At the PBEsol+DMFT level, intermetallic TaMoCo3Cu (space group R3m) shows a maximum instantaneous local moment of a d shell of 1.832 μB. According to HSE06, a sheet of TaMoS2Se2 (+1% uniaxial strain along a shortest lattice vector) (remark: doubtful) has an electron work function of 6.0 eV. At the GGA-PBEsol level, PbCdSeTe (space group P3m1) shows a theoretical VBM–CBM gap of 0.5 eV. According to GGA-PBEsol, MgTiZnGa (space group Pmmm) has a unit cell dimension a of 3.793 Å, a b-axis lattice constant of 3.996 Å, a c lattice constant of 4.161 Å, a crystallographic density Dx of 5.458 g/cc and an average nearest-neighbour interatomic distance of 2.755 Å. According to MACE-MPA-0 (machine-learned potential), intermetallic NbRh2 (space group I4/mmm) has a ΔHf of -0.3 eV atom⁻¹. According to PET-OMAD-S+D3(BJ) (machine-learned potential), NaMgSb (sodium magnesium antimonide) (space group P4/nmm) (+2% strain applied along the [110] axis) has a volume of 25 A^3/atom. In experiments on unstrained NaMgSb (P4/nmm), the volume is 27.57 Å³/atom (diffraction). At the HSE06 level, indium metal (space group R-3m) shows a density of states N(E) averaged over approximately EF ± 0.2 eV of 0.428 states/eV per atom and a Fermi-surface average of vF of 12.55 10⁵ m/s. At the WC level, Sr4Ga2Ge2BiAs (space group Pm) shows a density of states N(E) averaged over approximately EF ± 0.2 eV of 0.266 states/eV per atom.